Zn5HgS6 (P3m1) by Stillinger-Weber (force field) → shear modulus (Hill average) 22.68 GPa, Young's modulus (Hill average) 62.01 GPa, elastic constant C11 106.0 GPa, elastic constant C12 59.22 GPa, elastic constant C13 62.81 GPa, elastic constant C33 120.0 GPa
TiHfO₄ (P6₃, hexagonal) by PBEsol → density 2.988 g/cm³, mean distance to the nearest neighbour 1.827 Å, lattice constant a 6.114 Å, lattice constant c 9.968 Å, mean distance from the Hf site to its 4 nearest neighbours 1.937 Å; vs experiment: TiHfO4 (Pbcn): density = 7.21 g/cm³
Si₂GeN₄ (P2₁/m, monoclinic) by GLLB-SC → calculated smallest direct gap 6.085 eV
Au₃Cl₂Br (I4/mmm, tetragonal) by PBEsol → formation energy 0.18 eV per atom
Al₁₂Mo₂NbTa (Pmmm, orthorhombic) by BLYP → density of states within about 0.4 eV of the Fermi level 0.399 states/eV per atom
BiPtDy (F-43m, cubic) by PBEsol → lattice constant a 6.664 Å, density 12.71 g/cm³, mean distance to the nearest neighbour 2.886 Å, shortest distance from Dy to its first shell of neighbours 2.886 Å, longest distance from Dy to its first shell of neighbours 2.886 Å; vs experiment: a = 6.644 Å (single crystal)
In₂LiH₆ (P321, trigonal) by PET-OMat-S (machine-learned potential) → shear modulus (Hill average) 9.25 GPa, Young's modulus (Hill average) 25.14 GPa, elastic constant C11 36.84 GPa, elastic constant C12 29.21 GPa, elastic constant C13 24.25 GPa, elastic constant C33 39.47 GPa
H₃Cu₂O₃Br (R-3m, rhombohedral), at the lattice parameters of H₃Cu₂O₃Cl by r2SCAN → density of states within about 0.4 eV of the Fermi level 0.421 states/eV per atom
SnNi₇O₁₂ (R-3, rhombohedral) by r2SCAN → calculated gap between filled and empty bands at the mesh's k-points, which can be wider than the band gap (0 if under 0.1 eV) 0.44 eV
Al₂GaBiSb₄ (P-4m2, tetragonal) by PET-OMat-S (machine-learned potential) (remark: without LO-TO splitting) → highest zone-center phonon 300 cm⁻¹
cubic SrTiO3 (Pm-3m), +2.4% uniaxial strain along [110] by rigid-ion Morse (force field) → energy relative to the unstrained cell 5.229 meV/atom, uniaxial stress, positive in tension 5.700 GPa
Ruddlesden-Popper MnSr₂O₄, shear strain of +3.38% between the [100] and [001] directions by PBE → magnetic moment 0.00 μB per atom
cubic GeS (Fm-3m, cubic) by MACE-MPA-0 (machine-learned potential) → longitudinal speed of sound in a polycrystal 5.161 km/s, transverse speed of sound in a polycrystal 2.743 km/s, elastic Debye temperature 334.5 K
SiAsCl (Ima2, orthorhombic), at 1.5 gigapascals by HSE06@PBE → calculated smallest direct gap 1.546 eV
GeZr₃O₈ (I4/mmm, tetragonal) by r2SCAN (remark: doubtful: it includes the strain energy of another functional's geometry) → formation energy -2.96 eV per atom
MnNa₄SiF₁₂ (R-3m, rhombohedral) by MACE-MPA-0 (machine-learned potential) (remark: without LO-TO splitting) → highest zone-center phonon 739 cm⁻¹